Calculated properties

At the HISS level, rhombohedral BiFeO3 [R3c] shows a magnetic moment per atom of 0.0 μ_B/atom. Experiment gives BiFeO3 (perovskite) a saturation moment per atom of 0.01 μB (in a saturating field, 5 K, weak ferromagnetism of canted antiferromagnet, epitaxial film, SQUID magnetometry).
At the rVV10 level, MnTaMoIr [P4/nmm] shows a magnetic moment per atom of 0.7 μ_B/atom.
According to r2SCAN, CmS2 [Fm-3m, #225] has a magnetic moment per atom of 2.0 μ_B/atom.
At the MS-PBEl level, CrPt5 [Pm, #6] (+1.2% uniaxial strain along [010]) shows a magnetic moment per atom of 0.0 μ_B/atom.
At the PBEsol level, iron monoboride (FeB) [Cmcm, #63] (spins parallel) shows a magnetic moment per atom of 0.6 μ_B/atom. In the lab, FeB (Pnma) shows a saturation moment per atom of 0.549 μB (powder, magnetometry).
According to LDA, CoIrRuTi [F-43m, #216] has a magnetic moment per atom of 0.5 μ_B/atom.
According to PBEsol, Ca2Co2CuO5 [Amm2, #38] (+2% biaxial strain in the (001) plane) has a magnetic moment per atom of 0.4 μ_B/atom.
At the HSE06 level, CdCrPt2 [P4/mmm, #123] (-1.2% uniaxial strain along [110]) shows a magnetic moment per atom of 0.0 μ_B/atom.
According to TM, CoAg6Al [P4/mmm] (+2.25% biaxial strain in the (001) plane) has a magnetic moment per atom of 0.0 μ_B/atom.
According to HSE06, sodium manganese(III) oxide (NaMnO2) [P2/c, #13] (+1.5% uniaxial strain along [001]) has a magnetic moment per atom of 0.0 μ_B/atom.
At the LDA level, Al2FeMnPd2Ti2 [P-4m2, #115] shows a magnetic moment per atom of 0.0 μ_B/atom.
At the EV93 level, F6MoNb [Fm-3m, #225] shows a magnetic moment per atom of 0.1 μ_B/atom.
According to LDA (VWN), CrS4Se2V2 [P3m1, #156] (+2.25% biaxial strain in the (0001) plane) has a magnetic moment per atom of 0.1 μ_B/atom.
According to WC, F6HfV [Fm-3m, #225] has a magnetic moment per atom of 0.4 μ_B/atom.
According to r2SCAN, rutile vanadium(IV) oxide [P42/mnm, #136] (-2.4% uniaxial strain along [110]) has a magnetic moment per atom of 0.3 μ_B/atom.
According to HSE06, CoPd4Y5 [P4/mmm, #123] has a magnetic moment per atom of 0.1 μ_B/atom.
According to r2SCAN, Al2MnV [P4/mmm, #123] (+1.5% biaxial strain in the (001) plane) has a magnetic moment per atom of 0.8 μ_B/atom.
According to SCAN+rVV10, Pu4SeS3 [Pm-3m] (+1.6% biaxial strain in the (001) plane) has a magnetic moment per atom of 2.9 μ_B/atom.
According to PBEsol, BaIrO6Pt [P312, #149] (+1% biaxial strain in the (0001) plane, other dimensions held) has a magnetic moment per atom of 0.2 μ_B/atom.
According to HSEsol, Eu2H6Zn [P-3m1, #164] has a magnetic moment per atom of 1.6 μ_B/atom.
According to LDA, chromium silicon tritelluride (CrSiTe3) [R-3, #148] has a magnetic moment per atom of 0.6 μ_B/atom. Experimentally, it has a saturation moment per atom of 0.572 μB (single crystal, 2 K, SQUID magnetometry).
According to HLE17, Ag3Mn3VSe8 [R-3m] has a magnetic moment per atom of 0.9 μ_B/atom.
According to OFR2, Al2FePd6 [Fmmm, #69] has a magnetic moment per atom of 0.4 μ_B/atom.
At the LDA+SOC level, NiCoPd3Al [P-6m2] (on the lattice of NiAuPd3Al) shows a magnetic moment per atom of 0.4 μ_B/atom.